First-principles data

the (001) β-cobalt surface (5.2-Å-thick slab) was studied in PW91, where its work function equals 4.38 eV. As measured, Co (fcc, Fm-3m) has a work function of 5 eV. PbSnO<sub>3</sub> (lead metastannate) (R3c) was studied in SevenNet-0 (machine-learned potential), where its energy of formation equals -1.44 eV per atom. Within PBE+D3, the (001) Ag<sub>2</sub>Li surface (P2/m) (6.7-Å-thick slab) is found to have a surface energy of 1.26 J/m². Within revPBE, Fe substituting for Zn in MgZnO2 (P-4m2) (1 in 8) is found to have a net spin moment of the cell of 4.074 μB and a largest spin moment on one atom of 3.635 μB. A substitutional phosphorus impurity at the sulfur site (P<sub>S</sub>) (site 3 of 4) in MoWS<sub>4</sub> (P-3m1) (1 of 32 replaced) was studied in PET-MAD-S 1.6+D3(BJ) (machine-learned potential), where its substitution energy equals 1.58 eV. the (11-20) GaIn<sub>2</sub>P<sub>3</sub> surface (P3m1) (8.1-Å-thick slab) was studied in PBEsol, where its electron affinity equals 4.03 eV. the (11-20) Zn<sub>2</sub>Cd<sub>3</sub>S<sub>3</sub>Se<sub>2</sub> surface (R3m) (4.0-Å-thick slab) was studied in r2SCAN, where its surface energy equals 0.33 J/m². Within SevenNet-l3i5 (machine-learned potential), the (0001) face of low quartz (silica) (10.9-Å-thick slab) is found to have a surface energy of 2.19 J/m². In the lab, SiO2 (quartz, P3121) shows a mean surface energy of 0.78 J/m² (powder). A neutral Ti vacancy (site 1 of 2) in BaSr2Ti3O9 (P-3m1) (30-atom cell) was studied in PBE, where its net spin moment of the cell equals 4 μB and its largest spin moment on one atom equals 0.679 μB. A substitutional antimony impurity at the tin site (Sb<sub>Sn</sub>) (site 2 of 4) in Sn<sub>4</sub>SiGe<sub>5</sub> (Imm2) (5% Sb doping) was studied in r2SCAN, where its lattice constant a equals 4.263 Å, its lattice constant b equals 4.254 Å, its lattice constant c equals 30.20 Å, its mean distance from the doped site to its 4 nearest neighbours equals 2.661 Å and its change in volume per atom equals 0.451 %. Within r2SCAN, the (010) monoclinic copper germanium sulfide surface (Cc) (16.7-Å-thick slab) is found to have an ionization potential of 5.21 eV. Within PBE+SOC, the (010) Al<sub>2</sub>GaPAs<sub>2</sub> surface (Imm2) (12.0-Å-thick slab) is found to have an electron affinity of 4.15 eV. HgCdSeTe (P3m1) was studied in PBE0+D4, where its computed band gap equals 0.71 eV. Within PBEsol, Al<sub>3</sub>TiNiCoRh<sub>2</sub> (Amm2) is found to have a volume of 12.8 Å³ per atom. beta-iron monoboride was studied in PBE, where its density of states within about 0.2 eV of the Fermi level equals 0.783 states/eV per atom, its spin polarisation near the Fermi level equals -74.18 % and its largest spin moment on one atom equals 1.204 μB. Measurements on it find an ordered moment of 1.1 μB (for Fe, 4 K, magnetisation). Within r2SCAN, the (100) layered perovskite TiLaKO<sub>4</sub> surface (7.6-Å-thick slab) is found to have an electron affinity of 1.37 eV.